DFT results

* monoclinic La2Y2PSbBi2 in P2/m: MS-PBEl density of states N(E) averaged over approximately E_F ± 0.2 eV 0.144 states/eV per atom
* monoclinic ZnSr2O2Br2 in C2/m, (100) biaxial strain, ε = -1%: B3LYP+SOC calculated lowest direct band-gap energy E_dir 5.503 eV
* tetragonal sodium beryllium arsenide (NaBeAs) in P4/nmm: HSE06 lowest optical-branch frequency at the BZ center (negative for an imaginary mode) 108.5 cm-1
* hexagonal nickel gallium germanide (Ni2GaGe) in P63/mmc: HSE06 density of states N(E) averaged over approximately E_F ± 0.2 eV 0.230 states/eV per atom
* Pb4SSeTe2 in R3m: HSE03 calculated lowest direct band-gap energy E_dir 0.854 eV, hole effective mass (harmonic mean over directions) 0.139 m_e
* orthorhombic V-Ni-Pd compound V4NiPd in Cmmm, (001) biaxial strain, ε = -3%: r2SCAN+rVV10 V/N 12.7 Å³ per atom
* rhombohedral indium cobalt nickel antimonide (In2CoNiSb2) in R3m, (10-10) biaxial strain, ε = +0.5%: N12 density of states N(E) averaged over approximately E_F ± 0.2 eV 0.375 states/eV per atom, strain energy 0.400 meV per atom, average in-plane stress (σ_xx + σ_yy)/2 (tensile > 0) 0.768 GPa
* triclinic Te2O2I7F in P1: rVV10 lowest optical-branch frequency at the BZ center (negative for an imaginary mode) 12.35 cm-1
* rhombohedral Cd3MgSSe3 in R3m, (0001) biaxial strain, ε = +1%: PBEsol lowest optical-branch frequency at the BZ center (negative for an imaginary mode) 29.20 cm-1
* monoclinic zinc mercury sulfide (ZnHg2S3) in Cc: Stillinger-Weber (force field) lowest optical-branch frequency at the BZ center (negative for an imaginary mode) 58.09 cm-1
* L12 AuCu3 in Pm-3m: LDA density of states N(E) averaged over approximately E_F ± 0.2 eV 0.247 states/eV per atom, mean carrier speed at the Fermi energy 8.702 10⁵ m/s
* tetragonal V-Nb compound V3Nb in P4/mmm: HSE06 V/N 14.3 Å³ per atom
* tetragonal Ti-Nb-Co-Pd compound Ti6Nb4CoPd in I4/mmm: PBEsol density of states N(E) averaged over approximately E_F ± 0.4 eV 1.258 states/eV per atom
* tetragonal Pb3W4La2SiC2 in I4mm: r²SCAN ΔH_f 0.05 eV per atom
* tetragonal Al2CTe in I-42d: PET-OMAD-S (machine-learned potential) VRH shear modulus G 55.39 GPa, Hill-averaged Young's modulus 138.9 GPa, C11 147.7 GPa, C12 52.99 GPa, C13 77.50 GPa, C33 135.2 GPa
* rhombohedral mercuric silicofluoride in R-3: PBEsol electron effective mass m* 0.66 m_e
* rhombohedral silver strontium arsenide (Ag4SrAs2) in R-3m: r²SCAN volumetric mass density 7.560 g/cc, mean NN distance 2.766 Å, lattice parameter a 4.576 Å, c-axis length 24.30 Å, avg. 1NN shell distance (Ag site) 2.872 Å; vs expt.: a = 4.556 Å (single crystal, single-crystal X-ray diffraction)
* HfAgIn in P63/mmc: PBEsol (ρλ)_ab 23.70 10⁻¹⁶ Ω m², product of resistivity and electron mean free path along the c direction 5.104 10⁻¹⁶ Ω m², isotropic Poisson ratio (VRH) 0.299, aggregate compressional wave velocity V_P 4.050 km s⁻¹, shear sound speed (polycrystalline) 2.168 km s⁻¹, Debye temperature derived from elastic moduli 267.7 K
* trigonal Ru-Cu-Al compound Ru2CuAl3 in P3m1: PBEsol+DMFT largest lasting magnetic moment of any d shell in the paramagnetic regime 0.178 μB, largest instantaneous d-shell magnetic moment 1.555 μB, mass enhancement factor 1.182
* CdSiN2 in I-42d, -0.75% biaxial strain in the (001) plane: PBEsol strain energy 0.915 meV per atom, average in-plane stress (σ_xx + σ_yy)/2 (tensile > 0) -1.636 GPa
* rock-salt SnAs in Fm-3m, at 3 GPa: SCAN density of states N(E) averaged over approximately E_F ± 0.2 eV 0.284 states/eV per atom, mean carrier speed at the Fermi energy 16.34 10⁵ m/s
* K2AgF5 in P4/mmm: PET-MAD-S 1.6 (machine-learned potential) C44 0.56 GPa, max. Γ phonon freq. (computed cell) 548.6 cm-1, isotropic Poisson ratio (VRH) 0.414, aggregate compressional wave velocity V_P 3.013 km s⁻¹, shear sound speed (polycrystalline) 1.151 km s⁻¹, Debye temperature derived from elastic moduli 148.8 K
* tetragonal Co-Au-Sn compound CoAuSn4 in P4/mmm: PBEsol density of states N(E) averaged over approximately E_F ± 0.2 eV 0.469 states/eV per atom, VRH shear modulus G 24.77 GPa, Hill-averaged Young's modulus 68.00 GPa, C11 125.0 GPa, C12 78.31 GPa, C13 66.79 GPa
* trigonal cadmium mercury zinc telluride (Cd3HgZn2Te6) in P3m1, P = 1 GPa: HSE06 lowest optical-branch frequency at the BZ center (negative for an imaginary mode) 18.29 cm-1